Computed values

Sc4SiSe2S [Cmmm, #65] | DFT (LDA) (remark: doubtful: it includes the strain energy of another functional's geometry) | energy relative to the ordered I4/mmm structure 14.79 meV per atom
LiCd2ScTe4 [I-42m] | DFT (PBEsol) | single-crystal elastic constant C33 38.14 GPa | single-crystal elastic constant C44 9.86 GPa | Poisson's ratio (Voigt–Reuss–Hill average) 0.381 | isotropic aggregate VP 2.967 km s⁻¹ | vt (polycrystal) 1.302 km s⁻¹ | θD^el 135.9 K
Hf3V [Cmcm, #63] | PET-OMat-S (machine-learned potential) | B0 105 GPa
Zr2Ag2Mg3Sn [Fmmm, #69] | hybrid DFT (HSE06) | cell volume per atom 20.5 Å^3/atom
Zr2NiSi3 [P6_3/mmc, #194] | DFT (r2SCAN) | density ρ 6.172 g/cm³ | mean NN distance 2.605 Å | unit cell dimension a 5.058 Å | unit-cell edge length c 7.902 Å | average distance from the Ni site to its 6 nearest neighbors 2.461 Å
LiCrSe2 [R-3m, #166] | PET-OMat-S (machine-learned potential) | lowest ω_opt(Γ) (< 0 if imaginary) 140.6 cm⁻¹
CdCuMg2O4 [Pmm2] | r2SCAN+rVV10 | magnetic moment per atom 0.12 Bohr magnetons per atom
hexagonal La2O2S, -2% uniaxial strain along [1-100] | DFT (r2SCAN) | cell volume per atom 19.7 Å^3/atom [experiment: unstrained La2O2S (P-3m1): volume = 19.70 Å³/atom (diffraction)]
orthorhombic BiFeO3, at 6 GPa | hybrid DFT (HSE06) (remark: not the ground state) | computed band-gap energy 1.95 eV
BNH5Br [Cmc2_1, #36] | r2SCAN+rVV10 (remark: doubtful) | hole conductivity effective mass (directional harmonic mean) 1.481 m_0
Nb2V2Pt [P2/m, #10] | DFT (LDA) | density of electronic states g(E) within roughly 0.4 eV on either side of the Fermi level 1.173 states/eV per atom
Y2LuHf3Ir6 [Immm, #71] | MACE-MPA-0 (machine-learned potential) | isotropic shear modulus μ (Hill approximation) 32.16 GPa | modulus of elasticity (Hill average) 90.67 GPa | Poisson's ratio (Voigt–Reuss–Hill average) 0.410 | isotropic aggregate VP 3.740 km s⁻¹ | vt (polycrystal) 1.463 km s⁻¹ | θD^el 185.7 K
Li2MoSe4 [Fd-3m, #227] | DFT (PBEsol) | cell volume per atom 22.5 Å^3/atom
C4H7BrINSe2 [Cc, #9], on the lattice of C4H7BrINS2 | DFT (r2SCAN) | electron effective mass 7.89 m_0
In9GaPb2 [P4/mmm, #123], +1.5% biaxial strain in the (010) plane | BEEF-vdW (remark: doubtful) | strain-induced change in total energy 2.721 meV per atom
BaTl2O4 [Cmcm], +0.5% uniaxial strain along [001] | DFT (r2SCAN) | computed lowest direct bandgap 0.608 eV